Simulation summary

Measurements on CBrF3 (P21/c) find a volume of 17.63 Å³/atom (2 K, diffraction). Within r²SCAN+D3(BJ), Halon 1301 [Cmc2_1] is found to have a volume per atom of 16.9 Å³ per atom. Within MACE-MPA-0+D3(BJ) (machine-learned potential), stannite Cu2CdSnS4 [I-42m] (+1% uniaxial strain along [100]) is found to have a volume per atom of 20.8 Å³ per atom. Within MACE-MPA-0 (machine-learned potential), NiCo6Ag [P4/mmm] is found to have a volume per atom of 11.8 Å³ per atom. ordered Sr3Si0.75Ge0.25O [Pm] (uniaxial strain ε = -3% along [001]) was studied in DFT (PBEsol), where its volume per atom equals 24.5 Å³ per atom. Within DFT (PBEsol), Mo4CrMn3 [P4/mmm] (+1% (001) biaxial strain) is found to have a volume per atom of 13.1 Å³ per atom. Ga2Ge2Te7 [C2/m] was studied in PET-OMat-S (machine-learned potential), where its volume per atom equals 39.6 Å³ per atom. Within DFT (PBEsol), CrNi3Se2S2 [Cmm2] is found to have a volume per atom of 17.7 Å³ per atom. DyMnSb2 [P4/nmm] was studied in PET-OMat-S (machine-learned potential), where its volume per atom equals 23.7 Å³ per atom. FeGaAl [I4mm] (at 4 GPa) was studied in DFT (PBEsol), where its volume per atom equals 12.2 Å³ per atom. Within r2SCAN meta-GGA, ordered Ge0.8Sn0.2S0.6Se0.4 [I4/mmm] (under an applied pressure of 1 GPa) is found to have a volume per atom of 21.6 Å³ per atom. Within DFT (PBEsol), MgCo2AsP [Cm] (remark: doubtful: it relaxed to a cell whose proportions differ from the given one's by over 8%) is found to have a volume per atom of 13.7 Å³ per atom. Within r2SCAN meta-GGA, Ta2TiNb12 [I4/m] (-2.25% uniaxial strain along [001]) is found to have a volume per atom of 17.8 Å³ per atom. As measured, BaMgF4 (Cmc21) has a volume of 14.53 Å³/atom (250 K, diffraction). barium magnesium fluoride [Cmcm] was studied in MACE-MPA-0 (machine-learned potential), where its volume per atom equals 15.3 Å³ per atom. Sc3Rh2Pt [P4/mmm] (-1% biaxial strain in the (001) plane) was studied in HISS (remark: doubtful: the k-mesh, or the interpolation on it, may be too coarse), where its volume per atom equals 16.6 Å³ per atom. Within MACE-MPA-0 (machine-learned potential), PtIr2Ge4 [R-3m] is found to have a volume per atom of 17.3 Å³ per atom. Within r2SCAN meta-GGA, KGaGeO4 [I-4] (uniaxial strain ε = -2% along [110]) is found to have a volume per atom of 16.4 Å³ per atom. Measurements on Rh (Fm-3m) find a volume of 13.75 Å³/atom (diffraction). Within DFT (PBEsol), hcp Rh [P63/mmc] is found to have a volume per atom of 13.6 Å³ per atom. LuTiZr6 [P-6m2] was studied in r2SCAN meta-GGA, where its volume per atom equals 23.2 Å³ per atom. In3Ag2Co2Sb3 [P3m1] (-2.4% uniaxial strain along [1-100]) was studied in HSEsol+SOC, where its volume per atom equals 20.3 Å³ per atom. Experimentally, unstrained AgCNS (Pnnm) has a volume of 20.16 Å³/atom (diffraction). orthorhombic AgCNS [Pnnm] (+1% uniaxial strain along [001]) was studied in DFT (PBEsol), where its volume per atom equals 19.7 Å³ per atom. As measured, unstrained Fe3Ga (Pm-3m) has a volume of 12.45 Å³/atom (diffraction). D019 Fe3Ga [P6_3/mmc] (uniaxial strain ε = +2% along [0001]) was studied in CHGNet 0.3.0 (machine-learned potential), where its volume per atom equals 12.2 Å³ per atom. MgPdO3 [P6_3/mmc] was studied in r2SCAN meta-GGA, where its volume per atom equals 15.8 Å³ per atom. Within r2SCAN meta-GGA, Pb2Hg3S2Te3 [Imm2] (under an applied pressure of 6 GPa) is found to have a volume per atom of 25.3 Å³ per atom. In the lab, MnB2 (P6/mmm) shows a volume of 7.92 Å³/atom (diffraction). Within TPSS, AlB2-type manganese diboride [P6/mmm] (remark: not the ground state) is found to have a volume per atom of 7.4 Å³ per atom.